Simulation summary

## HgPtSb (P4/nmm), at p = 1.5 GPa
PBE results
V/N: 21.0 A^3/atom

## SrGdCu10 (P6/mmm)
PBE results
V/N: 15.8 A^3/atom

## SnSi11 (P-4m2)
PET-OMat-S (machine-learned potential) results
V/N: 21.5 A^3/atom

## Y2FeAlO6 (P4/mmm), at 12 GPa
RPBE results
density of states N(E) averaged over approximately E_F ± 0.2 eV: 0.231 states/eV per atom
degree of spin polarisation around E_F: -59.41 %
largest single-site spin moment (m_max): 1.878 μ_B

## C15 YRh2, under biaxial strain of -0.75% in the (001) plane
PBEsol results
remark: doubtful: the k-mesh, or the interpolation on it, may be too coarse
density of states N(E) averaged over approximately E_F ± 0.2 eV: 0.553 states/eV per atom

## Ga2AuBi3 (P6/mmm)
PET-OMAD-S (machine-learned potential) results
V/N: 24.9 A^3/atom

## ordered GaP0.25As0.75 (I-42m)
WC results
theoretical bandgap: 0.64 eV
observed: GaP0.25As0.75 (alloy, F-43m): band gap 1.72 eV (film, photoluminescence)

## V5HfCN5 (P3m1)
PBE results
remark: doubtful: it includes the strain energy of another functional's geometry
ΔH_f: -1.02 eV/atom

## Cu3Au-type PaIr3
r2SCAN results
cell length a: 4.063 Å
density: 19.99 g cm⁻³
mean nearest-neighbour (NN) spacing: 2.873 Å
shortest Pa–X distance (X in the first shell): 2.873 Å
maximum first-shell bond length around protactinium: 2.873 Å
observed: a = 4.047 Å (diffraction)

## ordered W0.5Mo0.5Te2 (Cm)
rev-vdW-DF2 results
shortest W–X distance (X in the first shell): 2.732 Å
maximum first-shell bond length around tungsten: 2.737 Å

## Si3CO8 (C2), under biaxial strain of -1.5% in the (001) plane
MACE-MPA-0 (machine-learned potential) results
V/N: 12.0 A^3/atom

## δ-TiN, under biaxial strain of +1.5% in the (110) plane
PBEsol results
density of states N(E) averaged over approximately E_F ± 0.2 eV: 0.433 states/eV per atom
mean carrier speed at the Fermi energy: 6.893 10⁵ m/s